We ran r2SCAN+rVV10 on C11H14N4O5 [No. 2] and found that its carbon 2p occupation number per atom is 2.5, its C 2p-band center vs. VBM (occupied states) is -5.44 eV, its hydrogen 1s occupation number per atom is 0.6, its H 1s-band center vs. VBM (occupied states) is -5.63 eV, its oxygen 2p occupation number per atom is 4.7 and its O 2p-band center vs. VBM (occupied states) is -3.11 eV. When BiAgP2S6 [No. 2] is calculated with r2SCAN + SOC, the r2SCAN Eg w/ SOC is 1.05 eV. When it is measured, the band gap is 1.7 eV (powder, 295 K, diffuse reflectance). We ran DFT-r2SCAN on Eu2OCl3 [No. 12] and found that its DOS at the Fermi level is 1.58 per eV per atom. We ran DFT-r2SCAN on beta-AlNaO2 and found that its C44 is 64.8 GPa, its C55 is 33.7 GPa and its C66 is 64.6 GPa. When Cu2Ca2SbAs [No. 187] is calculated with DFT-HSE06, the calculated Eg is 0.32 eV. We ran r2SCAN+rVV10 on GdNaTeS [No. 160] and found that its Te 5p-band center vs. VBM (occupied states) is -1.63 eV, its sulfur 3p occupation number per atom is 4.9 and its S 3p-band center vs. VBM (occupied states) is -2.76 eV. When IrZr2Sc [No. 71] is calculated with DFT-r2SCAN, the real part of the dielectric constant at a wavelength of 633 nm is 0.56 and the absorptive part ε2 of the complex permittivity for 633 nm light is 25. When Ti2CrIr2AuAl2 [P-4m2] is calculated with DFT-r2SCAN, the mean net atomic charge of Ti from Bader analysis is 1.44 e, the mean net atomic charge of Cr from Bader analysis is -0.01 e, the mean net atomic charge of Ir from Bader analysis is -2.61 e, the mean net atomic charge of Au from Bader analysis is -1.34 e and the mean net atomic charge of Al from Bader analysis is 1.84 e. When ScIn2 [Pnma] is calculated with DFT-r2SCAN, the scandium 3d occupation number per atom is 1.9, the occupied Sc 3d band center relative to the Fermi level is -1.37 eV, the indium 5s occupation number per atom is 1.1, the occupied In 5s band center relative to the Fermi level is -5.47 eV, the indium 5p occupation number per atom is 2.2 and the occupied In 5p band center relative to the Fermi level is -2.89 eV. When GaPt9Mg2 [No. 123] is calculated with DFT-r2SCAN, the volume-specific absorption cross-section σ_abs/V of a small sphere in H₂O (400–700 nm) is 12 μm²/μm³ and the volume-specific absorption cross-section σ_abs/V of a small sphere in H₂O (700–1350 nm) is 4.5 μm²/μm³. We ran DFT-r2SCAN on AuPtPdBa6 [No. 163] and found that its unscreened plasma frequency is 2.18 eV, its root-mean-square Fermi velocity is 3.79 ×10⁵ m/s, its ρ·λ is 41.6 ×10⁻¹⁶ Ω m², its lowest plasma frequency ωp is 2.12 eV, its maximum plasma frequency is 2.29 eV and its resistivity–mean free path product along the best axis is 35.2 ×10⁻¹⁶ Ω m². When RbLaCu2P2 [P-3m1] is calculated with DFT-r2SCAN, the V/N is 22.4 A^3/atom. We ran r2SCAN+U on Ba3CrB3O9 [No. 148] and found that its Curie-Weiss temperature θCW is 5.2 K. When VMnS4 [No. 12] is calculated with r2SCAN+rVV10, the unscreened Drude ħω_p is 1.95 eV, the minimum unscreened ħω_p over polarizations is 1.01 eV, the lowest plasmon energy ħω_pl is 7.32 eV, the αs (opaque sample) is 60 %, the luminous transmittance of a 10 nm thick film is 36 % and the width of the energy range where the principal components of Re ε differ in sign is 0.00 eV. When SbXeF7 [P21/c] is calculated with r2SCAN+rVV10, the mean Bader basin volume V_Bader of Sb is 8.3 Å3, the mean Bader basin volume V_Bader of Xe is 30.7 Å3 and the mean Bader basin volume V_Bader of F is 15.8 Å3. When C14H14B2CuN2O8S4 [No. 2] is calculated with r2SCAN+rVV10, the width of the fully spin-polarized energy window below the VBM is 0.91 eV and the conduction band edge splitting ΔEc between spin channels is 0.18 eV.